Computed values

Q: What does PBE give for tetragonal Au2 Mn1 (I4/mmm)?
A: The volume is 16.9 Å^3/atom.

In the lab, Pt1 Si1 Zr1 (Pnma) shows a volume of 16.17 Å³/atom (295 K, diffraction).
Q: What does PBEsol give for orthorhombic Pt1 Si1 Zr1 (Pnma)?
A: The volume is 16.1 Å^3/atom.

Task: estimate the PBEsol result for rhombohedral Al1 O3 V1 (R32) (biaxially strained by +1% in the (0001) plane).
Answer: volume 9.3 Å^3/atom

Q: What does LDA give for tetragonal Ag2 Cu2 F1 P1 (P4mm) (under 15 GPa pressure)?
A: The volume is 12.2 Å^3/atom.

Q: What does PBEsol give for tetragonal Bi1 Se1 Th1 (P4/nmm)?
A: The volume is 27.2 Å^3/atom.

Q: What does rVV10 give for trigonal Cu1 Ga1 Sb2 Se5 (P3m1)?
A: The volume is 24.1 Å^3/atom.

Q: What does PBE give for tetragonal In2 Si2 Sr1 (I4/mmm)?
A: The volume is 25.1 Å^3/atom.

Experimentally, ScB12 (Fm-3m) has a volume of 7.80 Å³/atom (diffraction).
Task: estimate the PET-OMat-S (machine-learned potential) result for cubic scandium dodecaboride.
Answer: volume 7.8 Å^3/atom

Task: estimate the MACE-MPA-0 (machine-learned potential) result for trigonal Ge2 Pb3 Si1 (P3m1).
Answer: volume 31.3 Å^3/atom

Q: What does PET-OMat-S (machine-learned potential) give for trigonal Co2 Ni3 Pd1 (P3m1) (biaxially strained by -3% in the (0001) plane)?
A: The volume is 11.2 Å^3/atom.

Q: What does MACE-MPA-0 (machine-learned potential) give for Sn2GeSi (P3m1) (at 4.5 GPa)?
A: The volume is 26.4 Å^3/atom.

Q: What does PBEsol give for orthorhombic Bi2 In1 O6 Ti1 (Amm2)?
A: The volume is 14.3 Å^3/atom.

Task: estimate the PBE+U result for monoclinic Cs1 Ni1 O8 Si3 (C2).
Answer: volume 15.8 Å^3/atom

Q: What does GFN1-xTB (tight binding) give for orthorhombic Al1 As2 Ga3 P2 (Pmm2) (+2% uniaxial strain parallel to [001])?
A: The volume is 22.9 Å^3/atom.

Measurements on Ag2 Sr1 (Imma) find a volume of 25.57 Å³/atom (diffraction).
Q: What does vdW-DF-cx give for cubic Ag2 Sr1 (Fd-3m)?
A: The volume is 23.3 Å^3/atom.

Task: estimate the PET-OMat-S (machine-learned potential) result for tetragonal Ge1 Mg1 P4 Si2 (I-4).
Answer: volume 21.0 Å^3/atom

Task: estimate the SevenNet-l3i5 (machine-learned potential) result for tetragonal Ba1 Ga2 Zn2 (P4/nmm).
Answer: volume 22.7 Å^3/atom

In experiments on PbF2 (Fm-3m), the volume is 18.02 Å³/atom (diffraction).
Task: estimate the PBE result for fluorite-type plumbous fluoride.
Answer: volume 18.0 Å^3/atom

Q: What does PBE give for MgGeSi2N4 (I-4)?
A: The volume is 11.6 Å^3/atom.

As measured, HgS (F-43m) at ambient pressure has a volume of 25.05 Å³/atom (diffraction).
Q: What does PET-OMat-S (machine-learned potential) give for NaCl-type mercury(II) sulfide (under 4 GPa pressure)?
A: The volume is 20.6 Å^3/atom.

Task: estimate the rev-vdW-DF2 result for tetragonal HfZrO4 (hafnium zirconate) (I4_1/a).
Answer: volume 11.1 Å^3/atom

Q: What does CHGNet 0.3.0 (machine-learned potential) give for hexagonal Cu1 Ge1 In2 O6 (P-6m2)?
A: The volume is 12.1 Å^3/atom.

When GaAs (F-43m) is measured, the volume is 22.59 Å³/atom (diffraction).
Task: estimate the PBEsol result for SC16 gallium monoarsenide (Pa-3).
Answer: volume 20.8 Å^3/atom

Q: What does CHGNet 0.3.0 (machine-learned potential) give for rhombohedral In1 N4 Sc3 (R-3m) (+0.75% uniaxial strain parallel to [1-100])?
A: The volume is 11.9 Å^3/atom.

In the lab, unstrained ZnO (P63mc) shows a volume of 11.90 Å³/atom (298 K, diffraction).
Q: What does Tersoff (force field) give for B3 zinc monoxide (biaxially strained by +2% in the (111) plane)?
A: The volume is 12.0 Å^3/atom.

Q: What does PBE give for NbTi3O8 (P2/m)?
A: The volume is 11.0 Å^3/atom.

Measurements on Au1 Lu1 Sn1 (F-43m) find a volume of 23.58 Å³/atom (diffraction).
Task: estimate the PBEsol result for cubic Au1 Lu1 Sn1 (F-43m).
Answer: volume 23.5 Å^3/atom

Measurements on Cs2PtCl6 (Fm-3m) find a volume of 29.35 Å³/atom (diffraction).
Task: estimate the CHGNet 0.3.0 (machine-learned potential) result for vacancy-ordered double perovskite cesium hexachloroplatinate(IV).
Answer: volume 31.7 Å^3/atom

Q: What does PET-OMAD-S (machine-learned potential) give for W2MoSe9 (Cmmm)?
A: The volume is 31.4 Å^3/atom.

Task: estimate the SevenNet-0 (machine-learned potential) result for monoclinic B2 Co1 Fe2 Mn1 (Cm) (biaxially strained by +1.6% in the (001) plane).
Answer: volume 9.1 Å^3/atom

Task: estimate the PBE result for Al2S3 (Cc).
Answer: volume 22.5 Å^3/atom

Q: What does r2SCAN give for orthorhombic Al2 As1 Sb1 (Pmm2)?
A: The volume is 26.0 Å^3/atom.